DFT results

cuprous chromite (CuCrO2) [R-3m]; optB88-vdW; c33: 459 GPa; c44: 32.1 GPa; c66: 62.8 GPa; vs experimental value: C33 470 GPa (experimental value quoted from Aktas et al.)
Hg3AsS4Br [P63mc]; LAK; heat of formation: -0.18 eV atom⁻¹
body-centered cubic metallic lithium; GGA-PBE; c33: 15.0 GPa; c44: 11.3 GPa; c66: 11.3 GPa; vs experimental value: C44 8.8 GPa (bcc, 298 K)
magnesium indium sulfide (MgIn2S4) [Imma]; rev-vdW-DF2; heat of formation: -0.89 eV atom⁻¹
NiB [Cmcm]; MACE-MPA-0 (a learned potential that was trained on PBE), at its own relaxed structure and not DFT's; heat of formation: -0.25 eV atom⁻¹; vs experimental value: formation enthalpy -46.4 kJ/mol (orthorhombic, 298 K)
paraelectric antimony sulfide iodide [Pnma]; GGA-PBEsol; aggregate shear modulus: 11.2 GPa; tensile modulus (isotropic): 28.0 GPa; isotropic Poisson's ratio: 0.246; c11: 28.8 GPa; c12: 10.0 GPa; c13: 7.2 GPa
Sr2YTaO6 [P21/c]; BLYP; total (electronic + ionic) dielectric constant: 32.4; vs experimental value: Sr(Y0.5Ta0.5)O3 (alloy, perovskite): static permittivity 28 (ceramic, microwave frequency)
BaCrO4 [Pnma]; PBE+D3; calculated minimum direct band gap: 2.90 eV; vs experimental value: band gap 2.63 eV (powder, UV-visible diffuse reflectance)
andradite (Fe2Ca3Si3O12); BEEF-vdW; K0: 131 GPa; vs experimental value: bulk modulus 157 GPa (andradite, garnet, single crystal, 298 K, adiabatic, 96 mol% andradite)
cubic zinc telluride; revPBE (remark: without LO-TO splitting); highest-frequency Γ mode without LO–TO splitting: 161 cm-1; vs experimental value: highest zone-centre phonon 177 cm⁻¹ (zinc blende, single crystal, 300 K, off-resonance Raman)
D022 titanium trialuminide; rVV10; V/N: 15.9 A^3/atom
hcp Mg [P63/mmc]; SCAN (remark: the same as without the splitting, since it has no polar mode); highest phonon frequency as q → 0 including the nonanalytic term: 241 cm-1
wurtzite indium(III) nitride; HSE06+D3; highest phonon frequency as q → 0 including the nonanalytic term: 632 cm-1; vs experimental value: zone-centre LO phonon 570 cm⁻¹ (wurtzite, 300 K, E1)
RbAuCl4 [C2/c]; revPBE; lattice parameter a: 13.235 angstrom; lattice parameter b: 6.365 angstrom; unit-cell parameter c: 11.140 angstrom; ∠(a, c): 103.02 °; vs experimental value: b = 5.902 Å (crystal structure determination, on the paper's own axes)
ZnEu2Ge2OS6 [P-421m]; B3LYP; calculated minimum direct band gap: 2.02 eV; vs experimental value: band gap 2.35 eV (powder, diffuse reflectance)
scheelite-type calcium molybdate; B3LYP; lattice parameter a: 5.286 angstrom; unit-cell parameter c: 11.585 angstrom; vs experimental value: a = 5.226, c = 11.43 Å (scheelite, 298 K, X-ray diffraction)
CsCl-type TlI [Pm-3m]; r2SCAN0; lattice parameter a: 4.243 angstrom; vs experimental value: a = 4.2 Å (cP2)
chalcopyrite ZnGeP2 [I-42d]; vdW-DF2; aggregate shear modulus: 42.9 GPa; tensile modulus (isotropic): 104 GPa; isotropic Poisson's ratio: 0.210; c11: 101 GPa; c12: 39.2 GPa; c13: 39.4 GPa
zabuyelite (lithium carbonate); PBE+D3; high-frequency dielectric constant ε∞: 2.42
zircon dysprosium vanadate; RPBE; K0: 115 GPa; vs experimental value: bulk modulus 118 GPa (powder, high-pressure X-ray diffraction in boron nitride)
rock-salt ZrC [Fm-3m]; LDA; V/N: 12.5 A^3/atom; vs experimental value: volume 12.98 Å³/atom (298 K, diffraction)
zinc-blende ZnS [F-43m]; r²SCAN; c33: 108 GPa; c44: 51.1 GPa; c66: 51.1 GPa; vs experimental value: C44 44.83 GPa (cubic, single crystal, 300 K, ultrasonic)
Ni31Si12 [P321]; r2SCAN+rVV10; V/N: 10.6 A^3/atom; vs experimental value: volume 11.01 Å³/atom (diffraction)
antifluorite potassium telluride; SCAN; heat of formation: -1.18 eV atom⁻¹